{"compound": "ZrS2Br2", "space_group": "C2/m", "method": "r2SCAN+D3(BJ)-ATM", "average volume per atom [Å^3/atom]": 26.6}
{"compound": "In1 Zr2", "space_group": "P63/mmc, No. 194", "method": "BEEF-vdW", "average volume per atom [Å^3/atom]": 22.7}
{"compound": "RbVCl6", "space_group": "C2/m", "method": "PET-OMat-S (machine-learned potential)", "remark": "doubtful: it relaxed to a cell whose proportions differ from the given one's by over 8%", "average volume per atom [Å^3/atom]": 32.2}
{"compound": "β-Cu2HgI4", "space_group": "I-42m", "method": "PET-MAD-S 1.6 (machine-learned potential)", "average volume per atom [Å^3/atom]": 33.1, "lab value": "volume = 32.45 Å³/atom (diffraction)"}
{"compound": "MoSe3 (molybdenum triselenide)", "space_group": "P21/c, No. 14", "method": "PET-OMAD-S (machine-learned potential)", "average volume per atom [Å^3/atom]": 21.9}
{"compound": "In4 Ni2 Y1", "space_group": "I4/mmm, No. 139", "method": "SCAN+rVV10", "average volume per atom [Å^3/atom]": 19.0}
{"compound": "ZrTiNbAu", "space_group": "Cmm2", "method": "PET-OMat-S (machine-learned potential)", "average volume per atom [Å^3/atom]": 18.8}
{"compound": "Cd2 Cl1 F1 H4 Rb2", "space_group": "I4/mmm, No. 139", "method": "r2SCAN+SOC", "average volume per atom [Å^3/atom]": 17.8}
{"compound": "diamond-cubic germanium", "space_group": "Fd-3m, No. 227", "system": "pressure: 1 GPa", "method": "r2SCAN", "average volume per atom [Å^3/atom]": 22.5, "lab value": "Ge (Fd-3m) at ambient pressure: volume = 22.63 Å³/atom (diffraction)"}
{"compound": "MgZnO2", "space_group": "P4/mmm", "method": "rigid-ion Morse (force field)", "average volume per atom [Å^3/atom]": 9.3}
{"compound": "Al5 Nb1 Ta1 Ti1", "space_group": "P4/mmm, No. 123", "method": "PBEsol", "average volume per atom [Å^3/atom]": 16.0}
{"compound": "Ag2 S2 Si1 Te2 Zn1", "space_group": "Fmm2, No. 42", "method": "rev-vdW-DF2", "average volume per atom [Å^3/atom]": 25.8}